DFT results

Zr3Al2Ge3S (Pmmn, No. 59) / a learned potential, on a structure that the potential relaxed and DFT didn't / volume of the MLFF-optimized structure without DFT optimization: 18.03 Å3/atom / MLFF formation energy E_form of the MLFF-optimised structure without DFT re-optimisation: -0.770 eV atom⁻¹ / energy relative to competing phases from a machine-learning potential, on a geometry optimized with the potential but not with DFT: 100 meV/atom
Sc2MoAl3 (P63/mmc) / a learned potential, on a structure that the potential relaxed and DFT didn't / volume of the MLFF-optimized structure without DFT optimization: 18.05 Å3/atom / MLFF formation energy E_form of the MLFF-optimised structure without DFT re-optimisation: -0.391 eV atom⁻¹ / energy relative to competing phases from a machine-learning potential, on a geometry optimized with the potential but not with DFT: 51 meV/atom
Ti12Ta3NiAu5C12 (P31m) / a learned potential, on a structure that the potential relaxed and DFT didn't / volume of the MLFF-optimized structure without DFT optimization: 12.07 Å3/atom / MLFF formation energy E_form of the MLFF-optimised structure without DFT re-optimisation: -0.733 eV atom⁻¹ / energy relative to competing phases from a machine-learning potential, on a geometry optimized with the potential but not with DFT: 64 meV/atom
Au3Ti8N6 (R-3m) / a learned potential, on a structure that the potential relaxed and DFT didn't / volume of the MLFF-optimized structure without DFT optimization: 11.60 Å3/atom / MLFF formation energy E_form of the MLFF-optimised structure without DFT re-optimisation: -1.375 eV atom⁻¹ / energy relative to competing phases from a machine-learning potential, on a geometry optimized with the potential but not with DFT: 38 meV/atom
Nb4B2N3 (P-6m2, No. 187) / a learned potential, on a structure that the potential relaxed and DFT didn't / volume of the MLFF-optimized structure without DFT optimization: 10.20 Å3/atom / MLFF formation energy E_form of the MLFF-optimised structure without DFT re-optimisation: -1.067 eV atom⁻¹ / energy relative to competing phases from a machine-learning potential, on a geometry optimized with the potential but not with DFT: 71 meV/atom
PtSbTe (Pnma) / a learned potential, on a structure that the potential relaxed and DFT didn't / volume of the MLFF-optimized structure without DFT optimization: 23.80 Å3/atom / MLFF formation energy E_form of the MLFF-optimised structure without DFT re-optimisation: -0.394 eV atom⁻¹ / energy relative to competing phases from a machine-learning potential, on a geometry optimized with the potential but not with DFT: 91 meV/atom
BeSe (Pmmn, No. 59) / a learned potential, on a structure that the potential relaxed and DFT didn't / volume of the MLFF-optimized structure without DFT optimization: 17.50 Å3/atom / MLFF formation energy E_form of the MLFF-optimised structure without DFT re-optimisation: -0.953 eV atom⁻¹ / energy relative to competing phases from a machine-learning potential, on a geometry optimized with the potential but not with DFT: 83 meV/atom
YMg7 (P31m) / a learned potential, on a structure that the potential relaxed and DFT didn't / volume of the MLFF-optimized structure without DFT optimization: 24.18 Å3/atom / MLFF formation energy E_form of the MLFF-optimised structure without DFT re-optimisation: 0.006 eV atom⁻¹ / energy relative to competing phases from a machine-learning potential, on a geometry optimized with the potential but not with DFT: 50 meV/atom
Ta3Ru8Al3Sn2 (Pm-3m) / a learned potential, on a structure that the potential relaxed and DFT didn't / volume of the MLFF-optimized structure without DFT optimization: 14.77 Å3/atom / MLFF formation energy E_form of the MLFF-optimised structure without DFT re-optimisation: -0.622 eV atom⁻¹ / energy relative to competing phases from a machine-learning potential, on a geometry optimized with the potential but not with DFT: 11 meV/atom
BaZr5P6 (P-3m1, No. 164) / a learned potential, on a structure that the potential relaxed and DFT didn't / volume of the MLFF-optimized structure without DFT optimization: 20.12 Å3/atom / MLFF formation energy E_form of the MLFF-optimised structure without DFT re-optimisation: -1.404 eV atom⁻¹ / energy relative to competing phases from a machine-learning potential, on a geometry optimized with the potential but not with DFT: 68 meV/atom
Ru7Os2Zn6 (P-3c1, No. 165) / a learned potential, on a structure that the potential relaxed and DFT didn't / volume of the MLFF-optimized structure without DFT optimization: 13.85 Å3/atom / MLFF formation energy E_form of the MLFF-optimised structure without DFT re-optimisation: 0.016 eV atom⁻¹ / energy relative to competing phases from a machine-learning potential, on a geometry optimized with the potential but not with DFT: 102 meV/atom
Ca4ScSn3 (I4/mcm, No. 140) / a learned potential, on a structure that the potential relaxed and DFT didn't / volume of the MLFF-optimized structure without DFT optimization: 28.51 Å3/atom / MLFF formation energy E_form of the MLFF-optimised structure without DFT re-optimisation: -0.736 eV atom⁻¹ / energy relative to competing phases from a machine-learning potential, on a geometry optimized with the potential but not with DFT: -7 meV/atom
PbO2 (Fd-3m, No. 227) / a learned potential, on a structure that the potential relaxed and DFT didn't / volume of the MLFF-optimized structure without DFT optimization: 16.75 Å3/atom / MLFF formation energy E_form of the MLFF-optimised structure without DFT re-optimisation: -0.728 eV atom⁻¹ / energy relative to competing phases from a machine-learning potential, on a geometry optimized with the potential but not with DFT: 209 meV/atom [experimental value: PbO2 (P42/mnm): volume = 13.87 Å³/atom (diffraction); PbO2 (plattnerite, P42/mnm): formation enthalpy = -277.4 kJ/mol (298.15 K)]
Rb3Mg2As2 (R-3m, No. 166) / a learned potential, on a structure that the potential relaxed and DFT didn't / volume of the MLFF-optimized structure without DFT optimization: 37.79 Å3/atom / MLFF formation energy E_form of the MLFF-optimised structure without DFT re-optimisation: -0.541 eV atom⁻¹ / energy relative to competing phases from a machine-learning potential, on a geometry optimized with the potential but not with DFT: 148 meV/atom
KMn2Fe8GaSb4 (P4/m, No. 83) / a learned potential, on a structure that the potential relaxed and DFT didn't / volume of the MLFF-optimized structure without DFT optimization: 17.12 Å3/atom / MLFF formation energy E_form of the MLFF-optimised structure without DFT re-optimisation: 0.009 eV atom⁻¹ / energy relative to competing phases from a machine-learning potential, on a geometry optimized with the potential but not with DFT: 158 meV/atom
K3Zn2As2 (R-3m, No. 166) / a learned potential, on a structure that the potential relaxed and DFT didn't / volume of the MLFF-optimized structure without DFT optimization: 31.32 Å3/atom / MLFF formation energy E_form of the MLFF-optimised structure without DFT re-optimisation: -0.451 eV atom⁻¹ / energy relative to competing phases from a machine-learning potential, on a geometry optimized with the potential but not with DFT: 54 meV/atom
Hf2TaOs4In (P4/mmm, No. 123) / a learned potential, on a structure that the potential relaxed and DFT didn't / volume of the MLFF-optimized structure without DFT optimization: 16.53 Å3/atom / MLFF formation energy E_form of the MLFF-optimised structure without DFT re-optimisation: -0.406 eV atom⁻¹ / energy relative to competing phases from a machine-learning potential, on a geometry optimized with the potential but not with DFT: 45 meV/atom
CsHf9N12 (P31m, No. 157) / a learned potential, on a structure that the potential relaxed and DFT didn't / volume of the MLFF-optimized structure without DFT optimization: 15.82 Å3/atom / MLFF formation energy E_form of the MLFF-optimised structure without DFT re-optimisation: -1.637 eV atom⁻¹ / energy relative to competing phases from a machine-learning potential, on a geometry optimized with the potential but not with DFT: 70 meV/atom
YH3CO5 (P2_1, No. 4) / a learned potential, on a structure that the potential relaxed and DFT didn't / volume of the MLFF-optimized structure without DFT optimization: 8.97 Å3/atom / MLFF formation energy E_form of the MLFF-optimised structure without DFT re-optimisation: -1.981 eV atom⁻¹ / energy relative to competing phases from a machine-learning potential, on a geometry optimized with the potential but not with DFT: 63 meV/atom
BiAs3O6 (P21212) / a learned potential, on a structure that the potential relaxed and DFT didn't / volume of the MLFF-optimized structure without DFT optimization: 15.77 Å3/atom / MLFF formation energy E_form of the MLFF-optimised structure without DFT re-optimisation: -1.286 eV atom⁻¹ / energy relative to competing phases from a machine-learning potential, on a geometry optimized with the potential but not with DFT: 77 meV/atom
K2Na4Sr6O9 (P-3m1, No. 164) / a learned potential, on a structure that the potential relaxed and DFT didn't / volume of the MLFF-optimized structure without DFT optimization: 16.69 Å3/atom / MLFF formation energy E_form of the MLFF-optimised structure without DFT re-optimisation: -2.294 eV atom⁻¹ / energy relative to competing phases from a machine-learning potential, on a geometry optimized with the potential but not with DFT: 43 meV/atom
BaCu4Al (Cmmm, No. 65) / a learned potential, on a structure that the potential relaxed and DFT didn't / volume of the MLFF-optimized structure without DFT optimization: 17.68 Å3/atom / MLFF formation energy E_form of the MLFF-optimised structure without DFT re-optimisation: -0.057 eV atom⁻¹ / energy relative to competing phases from a machine-learning potential, on a geometry optimized with the potential but not with DFT: 80 meV/atom
Na7GdBe8BAs7O32 (C2, No. 5) / a learned potential, on a structure that the potential relaxed and DFT didn't / volume of the MLFF-optimized structure without DFT optimization: 11.71 Å3/atom / MLFF formation energy E_form of the MLFF-optimised structure without DFT re-optimisation: -2.316 eV atom⁻¹ / energy relative to competing phases from a machine-learning potential, on a geometry optimized with the potential but not with DFT: 50 meV/atom
LaTiN2 (P4/nmm) / a learned potential, on a structure that the potential relaxed and DFT didn't / volume of the MLFF-optimized structure without DFT optimization: 14.22 Å3/atom / MLFF formation energy E_form of the MLFF-optimised structure without DFT re-optimisation: -1.514 eV atom⁻¹ / energy relative to competing phases from a machine-learning potential, on a geometry optimized with the potential but not with DFT: 109 meV/atom